DFT results

α-vanadia in Pmmn, no. 59; DFT (PBEsol); VRH shear modulus G 30.57 GPa; modulus of elasticity (Hill average) 77.85 GPa; polycrystalline Poisson's ratio ν (Hill average) 0.273; longitudinal sound speed in the polycrystalline material 5.373 km s⁻¹; speed of sound (shear waves, polycrystal) 3.001 km s⁻¹
rhombohedral CdCs4AsP in R3m, no. 160; PET-OMat-S+D3(BJ) (machine-learned potential); VRH shear modulus G 6.45 GPa; modulus of elasticity (Hill average) 16.60 GPa; elastic stiffness coefficient c11 22.06 GPa; elastic stiffness coefficient c12 9.13 GPa; elastic stiffness coefficient c13 6.68 GPa; elastic stiffness coefficient c33 28.31 GPa
rhombohedral Al2Sc2YN5 in R-3m, no. 166; PET-MAD-S 1.6 (machine-learned potential); VRH shear modulus G 139.7 GPa; modulus of elasticity (Hill average) 340.9 GPa; elastic stiffness coefficient c11 403.5 GPa; elastic stiffness coefficient c12 123.5 GPa; elastic stiffness coefficient c13 78.27 GPa; elastic stiffness coefficient c33 460.1 GPa
InBNP in P3m1; DFT (PBEsol) (remark: doubtful); VRH shear modulus G 75.10 GPa; modulus of elasticity (Hill average) 190.3 GPa; elastic stiffness coefficient c11 247.2 GPa; elastic stiffness coefficient c12 74.54 GPa; elastic stiffness coefficient c13 55.57 GPa; elastic stiffness coefficient c33 372.8 GPa
delta-tantalum mononitride; PET-OMAD-S (machine-learned potential); VRH shear modulus G 152.6 GPa; modulus of elasticity (Hill average) 402.9 GPa; elastic stiffness coefficient c11 729.1 GPa; elastic stiffness coefficient c12 195.8 GPa; elastic stiffness coefficient c44 103.1 GPa; polycrystalline Poisson's ratio ν (Hill average) 0.320; vs measured: TaN (hcp): Young's modulus = 575.6 GPa
cubic scandium monophosphide in Fm-3m, no. 225; PET-OMat-S (machine-learned potential); VRH shear modulus G 59.37 GPa; modulus of elasticity (Hill average) 146.4 GPa; elastic stiffness coefficient c11 207.6 GPa; elastic stiffness coefficient c12 33.13 GPa; elastic stiffness coefficient c44 45.69 GPa
cubic trilithium bismuthide; SevenNet-0 (machine-learned potential); VRH shear modulus G 8.10 GPa; modulus of elasticity (Hill average) 22.24 GPa; elastic stiffness coefficient c11 33.43 GPa; elastic stiffness coefficient c12 27.34 GPa; elastic stiffness coefficient c44 15.20 GPa
CdMg2SeTe2 in P3m1; r2SCAN meta-GGA; VRH shear modulus G 14.91 GPa; modulus of elasticity (Hill average) 39.97 GPa; elastic stiffness coefficient c11 65.68 GPa; elastic stiffness coefficient c12 31.43 GPa; elastic stiffness coefficient c13 27.54 GPa
cubic fluorite stannic oxide; DFT (PBE); VRH shear modulus G 56.39 GPa; modulus of elasticity (Hill average) 154.0 GPa; elastic stiffness coefficient c11 482.2 GPa; elastic stiffness coefficient c12 45.78 GPa; elastic stiffness coefficient c44 11.53 GPa; polycrystalline Poisson's ratio ν (Hill average) 0.366; vs measured: SnO2 (P42/mnm): shear modulus = 98 GPa (polycrystal, 293 K), Young's modulus = 263 GPa (298 K), Poisson's ratio = 0.29 (298 K)
orthorhombic HfSO5 in Pnma, no. 62; DFT (PBE); VRH shear modulus G 31.69 GPa; modulus of elasticity (Hill average) 86.40 GPa
TiPdSn in F-43m, on the lattice of HfPdSn; DFT (PBEsol); VRH shear modulus G 45.43 GPa; modulus of elasticity (Hill average) 117.4 GPa; elastic stiffness coefficient c11 139.8 GPa; elastic stiffness coefficient c12 71.02 GPa; elastic stiffness coefficient c44 54.74 GPa
wurtzite BAs in P63mc; DFT-LDA; VRH shear modulus G 135.8 GPa; modulus of elasticity (Hill average) 312.4 GPa; elastic stiffness coefficient c11 348.9 GPa; elastic stiffness coefficient c12 62.91 GPa; elastic stiffness coefficient c13 30.48 GPa; vs measured: BAs (cubic, F-43m): Young's modulus = 388 GPa (single crystal); BAs (zinc blende, F-43m): shear modulus = 128 GPa (single crystal, from measured elastic constants)
tetragonal ZnCdCs6Cl10 in I-42m, no. 121; PET-OMat-S (machine-learned potential); VRH shear modulus G 5.38 GPa; modulus of elasticity (Hill average) 13.78 GPa; elastic stiffness coefficient c11 14.49 GPa; elastic stiffness coefficient c12 6.91 GPa; elastic stiffness coefficient c13 8.73 GPa; elastic stiffness coefficient c33 17.38 GPa
YSc2In2N5 in R3m; SevenNet-l3i5+D3(BJ) (machine-learned potential); VRH shear modulus G 101.3 GPa; modulus of elasticity (Hill average) 257.0 GPa; elastic stiffness coefficient c11 327.8 GPa; elastic stiffness coefficient c12 119.1 GPa; elastic stiffness coefficient c13 112.7 GPa; elastic stiffness coefficient c33 321.7 GPa
monoclinic GaBiO3 in C2/m, no. 12; MACE-MPA-0 (machine-learned potential); VRH shear modulus G 31.39 GPa; modulus of elasticity (Hill average) 85.23 GPa; polycrystalline Poisson's ratio ν (Hill average) 0.358; longitudinal sound speed in the polycrystalline material 4.421 km s⁻¹; speed of sound (shear waves, polycrystal) 2.080 km s⁻¹; θD from elastic constants 282.9 K
monoclinic Hf2SiN4 in Cc, no. 9; PET-OMat-S (machine-learned potential); VRH shear modulus G 77.05 GPa; modulus of elasticity (Hill average) 198.8 GPa; polycrystalline Poisson's ratio ν (Hill average) 0.290; longitudinal sound speed in the polycrystalline material 5.431 km s⁻¹; speed of sound (shear waves, polycrystal) 2.952 km s⁻¹; θD from elastic constants 430.3 K
monoclinic Al2GaInO6 in Cm, no. 8; MACE-MPA-0 (machine-learned potential); VRH shear modulus G 70.76 GPa; modulus of elasticity (Hill average) 183.4 GPa; polycrystalline Poisson's ratio ν (Hill average) 0.296; longitudinal sound speed in the polycrystalline material 7.008 km s⁻¹; speed of sound (shear waves, polycrystal) 3.772 km s⁻¹; θD from elastic constants 560.9 K
orthorhombic Ge2Si in Pmn2_1, no. 31; GFN1-xTB (tight binding); VRH shear modulus G 37.09 GPa; modulus of elasticity (Hill average) 95.32 GPa; polycrystalline Poisson's ratio ν (Hill average) 0.285; hardness (Vickers, empirical estimate) 5.601 GPa; longitudinal sound speed in the polycrystalline material 5.499 km s⁻¹
monoclinic AlGa2InO6 in Cm, no. 8; MACE-MPA-0+D3(BJ) (machine-learned potential); VRH shear modulus G 52.27 GPa; modulus of elasticity (Hill average) 139.5 GPa; polycrystalline Poisson's ratio ν (Hill average) 0.334; longitudinal sound speed in the polycrystalline material 6.136 km s⁻¹; speed of sound (shear waves, polycrystal) 3.063 km s⁻¹; θD from elastic constants 456.7 K
monoclinic Zn5Mg2O7 in Cm, no. 8; SevenNet-0 (machine-learned potential); VRH shear modulus G 40.04 GPa; modulus of elasticity (Hill average) 108.5 GPa
CoAg3 in P-6m2; EAM (force field); VRH shear modulus G 41.42 GPa; modulus of elasticity (Hill average) 111.5 GPa; elastic stiffness coefficient c11 184.8 GPa; elastic stiffness coefficient c12 102.4 GPa; elastic stiffness coefficient c13 78.04 GPa; elastic stiffness coefficient c33 197.1 GPa
monoclinic AgLiCO3 in Pm, no. 6; MACE-MPA-0 (machine-learned potential); VRH shear modulus G 10.35 GPa; modulus of elasticity (Hill average) 28.16 GPa
In3Ga2AlN6 in Cm; SevenNet-0 (machine-learned potential); VRH shear modulus G 66.38 GPa; modulus of elasticity (Hill average) 173.6 GPa; polycrystalline Poisson's ratio ν (Hill average) 0.307; hardness (Vickers, empirical estimate) 10.02 GPa; longitudinal sound speed in the polycrystalline material 6.285 km s⁻¹; speed of sound (shear waves, polycrystal) 3.314 km s⁻¹
orthorhombic NiPd2Rh in Pmm2, no. 25; PET-OMat-S (machine-learned potential); VRH shear modulus G 65.67 GPa; modulus of elasticity (Hill average) 175.3 GPa; polycrystalline Poisson's ratio ν (Hill average) 0.334; longitudinal sound speed in the polycrystalline material 4.879 km s⁻¹; speed of sound (shear waves, polycrystal) 2.433 km s⁻¹; θD from elastic constants 337.1 K